{"formula": "HfPd₅", "sg": "Cmmm, no. 65", "xc": "AM05", "average DOS within approximately ±0.2 eV of the Fermi level [states/eV per atom]": 0.447}
{"formula": "FeIr₃", "sg": "P4/mmm, no. 123", "case": "+3.6% equibiaxial strain in (110)", "xc": "r²SCAN", "total magnetic moment per atom [Bohr magnetons per atom]": 0.00}
{"formula": "SbAsO₂F₂", "sg": "P1, no. 1", "xc": "WC", "remark": "doubtful: it includes the strain energy of another functional's geometry", "enthalpy of mixing ΔH_mix from the P21 end members AsOF and SbOF [meV/atom]": 14.69}
{"formula": "Sn2GePb5", "sg": "P3m1", "xc": "HISS", "bulk elastic modulus [GPa]": 38}
{"formula": "Pd5Pt", "sg": "P4/mmm", "case": "on the lattice of Pd5Ni", "xc": "GGA-PBEsol", "average DOS within approximately ±0.2 eV of the Fermi level [states/eV per atom]": 1.957}
{"formula": "GaAl2As3", "sg": "Immm", "xc": "HSE", "calculated energy band gap [eV]": 0.00}
{"formula": "MgMnNi₄Au₂N₂", "sg": "I4/mmm, no. 139", "xc": "PET-OMat-S (machine-learned potential)", "remark": "not the ground state", "frequency of the lowest Γ-point optical mode (negative values denote imaginary frequencies) [cm⁻¹]": 56.12}
{"formula": "ordered Rb₀.₂₅Li₁.₇₅O", "sg": "P-43m, no. 215", "xc": "DFT-LDA", "electron band mass [m0]": 0.56}
{"formula": "zinc-blende indium(III) phosphide", "case": "-0.75% equibiaxial strain in (110)", "measured": "unstrained InP (F-43m): volume 25.41 Å³/atom (diffraction)", "xc": "GGA-PBEsol", "V/N [Å^3/atom]": 25.2}
{"formula": "Pb₂CaMoO₆", "sg": "C2/m, no. 12", "xc": "HSE", "calculated energy band gap [eV]": 2.28}
{"formula": "HfNbSi₄C₆", "sg": "Cm, no. 8", "xc": "SCAN+rVV10", "remark": "doubtful: it includes the strain energy of another functional's geometry", "enthalpy of formation [eV atom⁻¹]": -0.07}
{"formula": "Rb2Li2TeSe", "sg": "Imma", "case": "+2% uniaxial strain along [001], other dimensions held", "xc": "GGA-PBEsol", "remark": "without LO-TO splitting", "top zone-centre optical mode [cm⁻¹]": 337}
{"formula": "ZrTiGe2O8", "sg": "Immm", "case": "at 10 GPa", "xc": "HSE", "calculated energy band gap [eV]": 3.28}
{"formula": "Ti₄InSiC₂", "sg": "P-6m2, no. 187", "xc": "HSE", "average DOS within approximately ±0.2 eV of the Fermi level [states/eV per atom]": 0.293}
{"formula": "LaCoAs", "sg": "I41md", "case": "on the lattice of LaRhAs", "xc": "PBEsol+DMFT", "largest screened d-shell local moment in the paramagnetic phase [μ_B]": 0.734, "maximum short-time (τ = 0) d-shell moment [μ_B]": 1.561, "quasiparticle mass enhancement factor m*/m_b": 2.051}
{"formula": "ordered Hf₀.₅Ti₀.₅Al", "sg": "Cmmm, no. 65", "xc": "r²SCAN", "V/N [Å^3/atom]": 17.4}
{"formula": "Ca₂ZrO₄", "sg": "Pbam, no. 55", "xc": "HSE", "calculated E_g (direct) [eV]": 5.486}
{"formula": "InPS2Se2", "sg": "C2", "xc": "DD-RSH-CAM", "calculated energy band gap [eV]": 3.33}
{"formula": "Li₄GaBr₅", "sg": "I4/m, no. 87", "xc": "GGA-PBEsol", "remark": "without LO-TO splitting", "top zone-centre optical mode [cm⁻¹]": 289}
{"formula": "Si₄C₃Ge", "sg": "P-43m, no. 215", "case": "+3% biaxial strain parallel to (001), zero out-of-plane strain", "xc": "MACE-MPA-0 (machine-learned potential)", "E_strained − E_unstrained [meV/atom]": 24.51, "mean in-plane normal stress in the tension-positive convention [GPa]": 9.513}
{"formula": "Tl₂AgIrCl₆", "sg": "P-3m1, no. 164", "xc": "HSE", "frequency of the lowest Γ-point optical mode (negative values denote imaginary frequencies) [cm⁻¹]": 19.47}
{"formula": "HfPtGa₂", "sg": "Cmcm, no. 63", "xc": "MACE-MPA-0 (machine-learned potential)", "enthalpy of formation [eV atom⁻¹]": -0.72}
{"formula": "Zr₃In₂Ga", "sg": "P4/mmm, no. 123", "xc": "HSEsol", "calculated energy band gap [eV]": 0.00}
{"formula": "ordered CdS₀.₂Se₀.₆Te₀.₂", "sg": "R3m, no. 160", "case": "[11-20] axis strained uniaxially by +1.2%", "xc": "PET-MAD-S 1.6 (machine-learned potential)", "V/N [Å^3/atom]": 29.4}